DFT results

When Ga$_5$AlP$_6$ [Cm, No. 8] (-1% biaxial strain in the (001) plane) is calculated with GLLB-SC, the computed smallest valence-to-conduction band gap at the same k-point is 2.898 eV. We ran GW (G0W0 from PBE) on ScIn$_2$GaN$_4$ [P3m1, No. 156] (at 2.5 GPa) and found that its computed smallest valence-to-conduction band gap at the same k-point is 1.474 eV. When WSeTe [P$\bar{6}$m2, No. 187] is calculated with HSE06 hybrid DFT, the computed smallest valence-to-conduction band gap at the same k-point is 1.085 eV. When Ta$_2$O$_5$ [Cm, No. 8] is calculated with r2SCAN+rVV10, the computed smallest valence-to-conduction band gap at the same k-point is 3.646 eV. Experiment gives Ta2O5 (Amm2) a band gap of 4.0 eV (powder, diffuse reflectance). When PbSbS$_2$Br [C2/m, No. 12] is calculated with HSE06@PBE, the computed smallest valence-to-conduction band gap at the same k-point is 2.012 eV. We ran rev-vdW-DF2 on WSTe [P$\bar{3}$m1, No. 164] and found that its computed smallest valence-to-conduction band gap at the same k-point is 1.517 eV. We ran HSE06 hybrid DFT on rutile TiO$_2$ [P4$_2$/mnm, No. 136] (+4.5% uniaxial strain along [110]) and found that its computed smallest valence-to-conduction band gap at the same k-point is 3.354 eV. As measured, unstrained TiO2 (rutile, P42/mnm) has a smallest direct gap of 3.2 eV. We ran rVV10 on a 2D slab of GeSb$_2$S$_2$Te$_2$ (-1.6% biaxial strain in its plane) and found that its computed smallest valence-to-conduction band gap at the same k-point is 0.985 eV. We ran HSEsol on YAl$_2$N$_3$ [P$\bar{3}$m1, No. 164] and found that its computed smallest valence-to-conduction band gap at the same k-point is 2.550 eV. When NaAg$_2$SbTe$_4$ [I$\bar{4}$2m, No. 121] is calculated with DFT (PBEsol), the computed smallest valence-to-conduction band gap at the same k-point is 0.162 eV. When InGa$_2$Al$_2$P$_5$ [Cm, No. 8] is calculated with HSE06@PBE, the computed smallest valence-to-conduction band gap at the same k-point is 2.561 eV. We ran DFT (PBEsol) on Sc$_2$InN$_3$ [P$\bar{3}$m1, No. 164] (-2.4% biaxial strain in the (0001) plane) and found that its computed smallest valence-to-conduction band gap at the same k-point is 1.871 eV.